Computed values

Task: estimate the r2SCAN result for Cs1 Ga1 O2 (space group No. 227) (P = 5 GPa).
Answer: volume 17.8 Å³ per atom

Q: What does PBEsol give for CoNiSn (space group P3m1)?
A: The volume is 13.3 Å³ per atom.
Measurements on CoNiSn (P63/mmc) find a volume of 12.76 Å³/atom (diffraction).

Task: estimate the MACE-MPA-0 (machine-learned potential) result for N8 Nb3 Ta3 V2 (space group No. 156) (-3% uniaxial strain parallel to [11-20]).
Answer: volume 10.3 Å³ per atom

Q: What does r2SCAN+D4 give for Al2 S1 Se1 (space group No. 187) (-1.6% (0001) biaxial strain)?
A: The energy relative to the unstrained cell is 5.192 meV/atom and the mean in-plane stress, positive in tension is -2.292 GPa.

Q: What does PET-MAD-S 1.6+D3(BJ) (machine-learned potential) give for F1 Hg1 I1 (space group No. 115)?
A: The formation energy is -1.01 eV per atom.

Q: What does PBEsol give for SnTe (space group R3m)?
A: The shear modulus (Hill average) is 30.59 GPa, the Young's modulus (Hill average) is 75.94 GPa, the elastic constant C11 is 88.19 GPa, the elastic constant C12 is 20.43 GPa, the elastic constant C13 is 38.16 GPa and the elastic constant C33 is 70.41 GPa.
Measurements on SnTe (Fm-3m) find a shear modulus of 19.7 GPa (ultrasonic pulse echo) and a Young's modulus of 51.2 GPa (ultrasonic pulse echo).

Q: What does PBE give for Hf2 K1 O6 Y1 (space group No. 38)?
A: The electron effective mass is 1.20 electron masses.

Task: estimate the PBEsol result for Ti2InC MAX phase (P = 6 GPa).
Answer: lowest optical phonon at the zone centre (negative if imaginary) 72.79 cm⁻¹

Q: What does r2SCAN+SOC give for γ-CuTi-type ZrAg?
A: The volume is 20.0 Å³ per atom.
As measured, it has a volume of 19.85 Å³/atom (diffraction).

Q: What does r2SCAN give for C3 N1 Nb4 (space group No. 221)?
A: The bulk modulus is 315 GPa.

Task: estimate the TPSS result for YAlO3 (space group I4/mcm) (remark: doubtful).
Answer: hole mass (harmonic mean over directions) 1.944 m_e

Task: estimate the PBE result for Al2 Ga1 P3 (space group No. 8) (+4.5% uniaxial strain parallel to [001]).
Answer: lattice constant a 20.03 Å, lattice constant b 3.859 Å, lattice constant c 6.673 Å, density 2.790 g/cm³, mean distance to the nearest neighbour 2.390 Å and shortest distance from Ga to its first shell of neighbours 2.393 Å

Task: estimate the r2SCAN result for Cd2 Se3 Zn1 (space group No. 44) (using the Cd2ZnS3 cell parameters).
Answer: electron effective mass 0.12 electron masses

Q: What does PET-MAD-S 1.6 (machine-learned potential) give for F1 N1 Sr2 (space group No. 166)?
A: The elastic constant C44 is 37.47 GPa, the Poisson's ratio (Hill average) is 0.208, the longitudinal speed of sound in a polycrystal is 4.981 km/s, the transverse speed of sound in a polycrystal is 3.022 km/s and the elastic Debye temperature is 372.3 K.

Task: estimate the LAK result for Hf2VN3 (space group P-3m1) (+1.2% biaxial strain in the (11-20) plane).
Answer: density of states within about 0.4 eV of the Fermi level 0.422 states/eV per atom

Task: estimate the PBEsol result for Al2 Ga1 In1 Se6 (space group No. 146) (-1% uniaxial strain parallel to [11-20]).
Answer: lattice constant a 6.546 Å, lattice constant c 17.65 Å, density 5.459 g/cm³, mean distance to the nearest neighbour 2.536 Å, shortest distance from Se to its first shell of neighbours 2.512 Å and longest distance from Se to its first shell of neighbours 2.828 Å

Task: estimate the PBE result for Fe5 Ni1 (space group No. 65) (+1.5% (001) biaxial strain).
Answer: magnetic moment 2.31 μB per atom

Q: What does PBE give for B2 NiAl (space group No. 221)?
A: The bulk modulus is 156 GPa.
In the lab, NiAl (Pm-3m) shows a bulk modulus of 166 GPa.

Q: What does rSCAN give for L10 NiFe (space group No. 123)?
A: The volume is 11.1 Å³ per atom.
Experimentally, it has a volume of 11.49 Å³/atom (diffraction).

Task: estimate the LDA result for As2 W1 (space group No. 139) (remark: doubtful: it includes the strain energy of another functional's geometry).
Answer: formation energy 0.19 eV per atom

Task: estimate the PBEsol result for Bi2O2Se (space group I4/mmm).
Answer: lattice constant a 3.877 Å, lattice constant c 12.15 Å, density 9.616 g/cm³, mean distance to the nearest neighbour 2.506 Å, shortest distance from Se to its first shell of neighbours 3.263 Å and longest distance from Se to its first shell of neighbours 3.877 Å
When it is measured, a = 3.886, c = 12.207 Å (high-resolution X-ray diffraction).

Task: estimate the MACE-MPA-0 (machine-learned potential) result for Pb1 Se3 Zn2 (space group No. 71).
Answer: lowest optical phonon at the zone centre (negative if imaginary) -113.9 cm⁻¹

Task: estimate the PBEsol result for NbMo2N3 (space group P-6m2) (-1% biaxial strain in the (10-10) plane).
Answer: volume 9.9 Å³ per atom

Task: estimate the PBE result for Cr2 Ge6 Ti1 (space group No. 21).
Answer: theoretical band gap 0.00 eV

Task: estimate the PBE result for Ba2SrTi3O9 (space group P-3m1) (-3% uniaxial strain along [11-20]).
Answer: lattice constant a 5.656 Å, lattice constant c 6.975 Å, density 5.696 g/cm³, mean distance to the nearest neighbour 2.138 Å, shortest distance from O to its first shell of neighbours 1.972 Å and longest distance from O to its first shell of neighbours 2.030 Å

Task: estimate the r2SCAN result for AlBN2 (space group P-6m2).
Answer: theoretical band gap 3.53 eV

Q: What does GFN1-xTB (tight binding) give for Mo2 S3 Se5 W2 (space group No. 6) ((001) in-plane biaxial strain of +2.4%, no out-of-plane cell relaxation)?
A: The theoretical smallest direct gap is 1.244 eV.

Q: What does PET-OMAD-S (machine-learned potential) give for W2MoO9 (space group Cmmm) (+1% biaxial strain in the (010) plane)?
A: The energy relative to the unstrained cell is 4.257 meV/atom and the mean in-plane stress, positive in tension is 4.476 GPa.

Task: estimate the SevenNet-0 (machine-learned potential) result for Re1 S4 Tl1 (space group No. 141) (remark: doubtful: it relaxed to a cell whose proportions differ from the given one's by over 8%).
Answer: lowest optical phonon at the zone centre (negative if imaginary) -76.66 cm⁻¹

Q: What does MACE-MPA-0 (machine-learned potential) give for Ge4 Si1 Sn3 (space group No. 8) (-0.5% (001) biaxial strain)?
A: The volume is 27.2 Å³ per atom.

Task: estimate the GFN1-xTB (tight binding) result for C8 Si1 Sn1 (space group No. 1) (P1 chemical order, 60% hetero-pairs).
Answer: theoretical band gap 0.47 eV

Task: estimate the PBE result for Ge1 O4 Sn1 (space group No. 14) (+1% (001) biaxial strain).
Answer: lattice constant a 5.596 Å, lattice constant b 4.740 Å, lattice constant c 5.538 Å, density 6.268 g/cm³, mean distance to the nearest neighbour 1.937 Å and shortest distance from Sn to its first shell of neighbours 2.057 Å